Simulation summary

## In2Ga2P3As in P3m1
r²SCAN+D3(BJ) results
heat of formation: -0.37 eV atom⁻¹

## W4Mo5 in I4/mmm
HSE results
heat of formation: 0.00 eV atom⁻¹

## Sr2GeAsSb in P-1
GGA-PBEsol results
remark: doubtful: it relaxed to a cell whose proportions differ from the given one's by over 8%
heat of formation: -0.76 eV atom⁻¹

## SrPtAs in I4_1md
LDA results
remark: doubtful: it includes the strain energy of another functional's geometry
heat of formation: -1.05 eV atom⁻¹

## TiSe3 in P21/m
r²SCAN+rVV10 results
remark: doubtful: it includes the strain energy of another functional's geometry
heat of formation: -0.96 eV atom⁻¹

## SrY2O4 in Cmcm
LDA results
remark: doubtful: it includes the strain energy of another functional's geometry
heat of formation: -3.72 eV atom⁻¹

## ilmenite-type ZnSiO3 in R-3
SevenNet-0 (machine-learned potential) results
heat of formation: -2.16 eV atom⁻¹
experiment: ZnSiO3 (phase not stated): formation enthalpy = -1232 kJ/mol, or -2.554 eV/atom (298 K)

## K2HOBr in P2_1/m
HSE results
heat of formation: -1.58 eV atom⁻¹

## MnFe4PtNi4 in P4mm
HSE results
remark: doubtful: it includes the strain energy of another functional's geometry
heat of formation: -0.16 eV atom⁻¹

## In2GaP2Sb in I-4m2
r²SCAN results
heat of formation: -0.28 eV atom⁻¹

## Cs2MnBr6 in Fm-3m
BLYP results
remark: doubtful: it includes the strain energy of another functional's geometry
heat of formation: -1.45 eV atom⁻¹

## TiMnPtAl in F-43m
HSE results
remark: doubtful: it includes the strain energy of another functional's geometry
heat of formation: -0.58 eV atom⁻¹

## LaZn4 in Cmcm
PBEsol+D3 results
remark: doubtful: it includes the strain energy of another functional's geometry
heat of formation: -0.26 eV atom⁻¹
experiment: formation enthalpy = -162 kJ/mol (powder, 298 K, solution calorimetry in liquid tin)

## CrCoPt2 in I4/mmm
LDA results
remark: not the ground state; doubtful: it includes the strain energy of another functional's geometry
heat of formation: -0.03 eV atom⁻¹

## CoPt2Cu in R3m
r²SCAN+rVV10 results
remark: doubtful: it includes the strain energy of another functional's geometry
heat of formation: -0.02 eV atom⁻¹

## Ge5SiC in Imm2
MACE-MPA-0 (machine-learned potential) results
heat of formation: 0.29 eV atom⁻¹